Calculated properties

Crystal; Space group; System; observed; Theory; Remark; ΔE_f [eV atom⁻¹]
Al3As2Sb; P3m1, #156; -; -; PET-MAD-S 1.6 (machine-learned potential); -; -0.5
Ta2ReMoS8; Pmm2, #25; -; -; LDA; -; -1.1
Pb2Zn2S3Se; P3m1; -; -; LDA; doubtful: it includes the strain energy of another functional's geometry; -0.5
BaS; P63/mmc, #194; started as NiAs type; BaS (Fm-3m): formation enthalpy -460 kJ/mol (298 K); PET-MAD-S 1.6+D3(BJ) (machine-learned potential); -; -2.4
Li2NbVO6; R3, #146; -; -; PBEsol; -; -2.5
YScGa2N4; R-3m, #166; -; -; rVV10; doubtful: it includes the strain energy of another functional's geometry; -0.9
CdZn2O3; P3m1, #156; -; -; WC; doubtful: it includes the strain energy of another functional's geometry; -1.3
La2Co3AuSi4; P-4m2, #115; -; -; SevenNet-0 (machine-learned potential); -; -0.7
In2Ga3AlSb6; Cm; -; -; LDA; doubtful: it includes the strain energy of another functional's geometry; -0.1
Pd3Au3In2; R-3m, #166; -; -; PBE; -; -0.3
Ta2NbVO10; Pmm2; -; -; r2SCAN; -; -2.8
CdSn2SSe2; P3m1, #156; -; -; vdW-DF-cx; -; -0.6
InAlO3; R3m, #160; -; -; r2SCAN; -; -2.6
Cd2Ge2P3Cl3; C2/m; -; -; r²SCAN+D3(BJ); doubtful: it includes the strain energy of another functional's geometry; -0.3
LiNi6In3Sb3; P-6m2, #187; -; -; PBEsol; -; -0.2
MgCuPBr; Pmm2; -; -; PBE; -; -0.4
WP2; Pa-3, #205; -; -; r²SCAN+rVV10; doubtful: it includes the strain energy of another functional's geometry; 0.4
In4SbBi3; Pmma, #51; Pmma order with 25% unlike pairs; -; PBE+D3; doubtful: it includes the strain energy of another functional's geometry; 0.0
SiGeAs2O; P21, #4; -; -; PBEsol; -; -0.5
WMoB4; P-6m2, #187; -; -; PET-OMat-S (machine-learned potential); -; -0.4
HfZr2TiO8; Amm2, #38; -; -; PBEsol; -; -3.4
InGaPSb; P3m1; -; -; PET-OMAD-S (machine-learned potential); -; -0.1
Cd2SeTe; P3m1, #156; -; -; SCAN; -; -0.6
SnCdO2; P4mm; -; -; SevenNet-l3i5 (machine-learned potential); doubtful: it includes the strain energy of another functional's geometry; -1.0
Pt2Al3; P-3m1; -; formation enthalpy -475 kJ/mol (quoted from the de Boer and Pretorius compilations); PBEsol; -; -1.0
Sn5Si3; P3m1, #156; -; -; r2SCAN; doubtful: it includes the strain energy of another functional's geometry; 0.2
Na3In2CoO6; C2/m, #12; -; -; LAK; doubtful: it includes the strain energy of another functional's geometry; -1.9
Ru2Cl5Br; Amm2, #38; -; -; rev-vdW-DF2; -; -0.7
Cs2TaNbS6; Fm-3m, #225; -; -; LDA; doubtful: it includes the strain energy of another functional's geometry; -1.3
Ru2IrNi; P-6m2, #187; -; -; r²SCAN+rVV10; -; 0.1
Sr2PbHfO6; Fm-3m, #225; -; -; MS2; doubtful: it includes the strain energy of another functional's geometry; -2.6
Bi2Se3; -; atomically thin sheet; -; SCAN; -; -0.3